{"formula": "Nb12Os4O", "sg": "R32", "case": "no spin", "xc": "r2SCAN meta-GGA", "volume per atom [Å3/atom]": 16}
{"formula": "HeTi8Mo4Al4", "sg": "I4/mmm", "case": "no spin", "xc": "r2SCAN meta-GGA", "volume per atom [Å3/atom]": 16}
{"formula": "tetragonal WCu2Te4", "sg": "I-42m, tetragonal", "xc": "r2SCAN meta-GGA", "volume per atom [Å3/atom]": 29}
{"formula": "trigonal potassium hexafluoroplatinate", "sg": "P-3m1, trigonal", "xc": "r2SCAN+rVV10", "volume per atom [Å3/atom]": 14, "expt.": "volume = 14.81 Å³/atom (diffraction)"}